Compound  Symmetry  Case  experiment  Functional  Remark  Result
ordered InP0.25Sb0.75  #115  -  -  SevenNet-l3i5 (machine-learned potential)  -  shear modulus (Hill average) 15.72 GPa; Young's modulus (Hill average) 41.86 GPa; elastic constant C11 63.33 GPa; elastic constant C12 25.67 GPa; elastic constant C13 33.75 GPa; elastic constant C33 60.47 GPa
CuLi2As  #225  -  -  DFT-PBEsol  -  volume 13.0 Å³/atom
ordered GeS0.25Se1.75  #6  -  -  PBE+D3(BJ)  -  volume 21.9 Å³/atom
AlMoWTi  #216  -  -  PET-OMat-S (machine-learned potential)  -  lowest optical phonon at the zone centre (negative if imaginary) 143.0 cm⁻¹
Li2ClF  #123  +3% axial strain along [100] at fixed cross-section  -  PBE+D3(BJ)  doubtful; without LO-TO splitting  highest zone-center phonon 526 cm-1
cubic perovskite HgCsF3  #221  -  -  DFT-PBEsol  without LO-TO splitting  highest zone-center phonon 361 cm-1
Al4ZnMgO8  #216  -  -  rigid-ion Morse (force field)  -  volume 9.4 Å³/atom
ReWSe4  #187  at 1 gigapascals  -  DFT (LDA)  -  density of states within about 0.2 eV of the Fermi level 0.562 states/eV per atom; largest spin moment on one atom 0.000 μB
beta-Li3PO4  Pmn21  -  volume = 9.72 Å³/atom (diffraction)  PET-MAD-S 1.6 (machine-learned potential)  -  volume 9.6 Å³/atom
Al7P4As3  #160  -  -  DFT-PBE  -  formation energy -0.56 eV/atom
FeCoMn2  #123  -  -  DFT-r2SCAN  doubtful  formation energy 0.00 eV/atom
Al2CuTi  #44  -  -  PET-OMat-S (machine-learned potential)  -  lowest optical phonon at the zone centre (negative if imaginary) 144.1 cm⁻¹
ordered Ge2.5Si0.5N4  #166  -  -  DFT-PBEsol  -  lowest optical phonon at the zone centre (negative if imaginary) 149.2 cm⁻¹
Al3In3P3Sb2As  #39  -  -  DFT-PBE  -  volume 26.6 Å³/atom
rock-salt SnSe  Fm-3m  +0.8% biaxial strain in the (001) plane  -  SevenNet-l3i5 (machine-learned potential)  -  energy relative to the unstrained cell 1.312 meV/atom; mean in-plane stress, positive in tension 0.927 GPa
HfZr3Se8  I-42m  -  -  DFT-PBE  -  formation energy -1.12 eV/atom
Bi2Sb2P3I3  Cm  -0.5% biaxial strain in the (001) plane  -  PBE+D3(BJ)  -  lattice constant a 21.68 Å; lattice constant b 3.870 Å; lattice constant c 7.254 Å; density 6.231 g/cm³; mean distance to the nearest neighbour 2.717 Å; shortest distance from Bi to its first shell of neighbours 2.646 Å
LaScTa2O8  Cm  +1.5% biaxial strain in the (001) plane  -  DFT-PBEsol  -  lattice constant a 15.18 Å; lattice constant b 3.947 Å; lattice constant c 5.454 Å; density 6.870 g/cm³; mean distance to the nearest neighbour 1.985 Å; shortest distance from Ta to its first shell of neighbours 1.832 Å
VLi2O3  #9  -  -  DFT-r2SCAN  doubtful: it includes the strain energy of another functional's geometry  formation energy -2.49 eV/atom
ordered Ga0.5Al0.5P  #156  -  -  PBE+D3(BJ)  -  volume 20.3 Å³/atom
Ta2O5  #139  -  -  DFT-PBE  doubtful: it includes the strain energy of another functional's geometry  energy relative to the C2/m structure 111.6 meV/atom
PtHfSe4  -  two-dimensional (2D) nanosheet  -  DFT (LDA)  -  ionization potential 5.28 eV
pyrite-type RuS2  -  -  volume = 14.72 Å³/atom (diffraction)  DFT (LDA)  -  volume 14.2 Å³/atom
BN  #194  (0001) plane strained biaxially by -1%  unstrained BN (P63/mmc): volume = 9.04 Å³/atom (diffraction)  GFN1-xTB (tight binding)  -  volume 9.0 Å³/atom
hcp Ag  #194  +2.4% (10-10) biaxial strain, out-of-plane dimension fixed  -  EAM (force field)  -  lowest optical phonon at the zone centre (negative if imaginary) 66.24 cm⁻¹
Si2CSn  Pmm2  at 3 GPa  -  optB86b-vdW  -  density of states within about 0.2 eV of the Fermi level 0.252 states/eV per atom; mean Fermi velocity 8.456 10⁵ m/s
TiSiGe  #62  -  -  DFT-PBEsol  -  density 5.571 g/cm³; mean distance to the nearest neighbour 2.658 Å; lattice constant a 6.854 Å; lattice constant b 3.042 Å; lattice constant c 8.496 Å; mean distance from the Si site to its 12 nearest neighbours 2.766 Å
wurtzite AlSb  -  (0001) plane strained biaxially by +1.5%  unstrained AlSb (F-43m): volume = 28.86 Å³/atom (diffraction)  DFT-PBEsol  -  volume 30.0 Å³/atom
ferroelectric orthorhombic ZrO2  -  (100) plane strained biaxially by +1%  unstrained ZrO2 (phase not stated): band gap = 5.8 eV  DFT-HSE06  -  calculated band gap 5.46 eV
HfBaS3  #140  -  -  DFT-PBEsol  -  volume 23.9 Å³/atom
CdS  P63mc  on the lattice of CdSe  unstrained CdS (P63mc): Poisson's ratio = 0.38, longitudinal speed of sound = 4.5 km/s (single crystal, 300 K, piezoelectrically active mode), Debye temperature = 219 K; unstrained CdS (hexagonal (6mm), P63mc): C44 = 14.89 GPa (single crystal); unstrained CdS (hexagonal, class 6mm, P63mc): transverse speed of sound = 1800 m/s (piezoelectrically stiffened shear mode v4D)  PET-OMat-S (machine-learned potential)  -  elastic constant C44 16.35 GPa; Poisson's ratio (Hill average) 0.225; longitudinal speed of sound in a polycrystal 3.553 km/s; transverse speed of sound in a polycrystal 2.116 km/s; elastic Debye temperature 224.8 K
LaLiSb2O7  #119  -  -  SCAN  -  calculated band gap 0.76 eV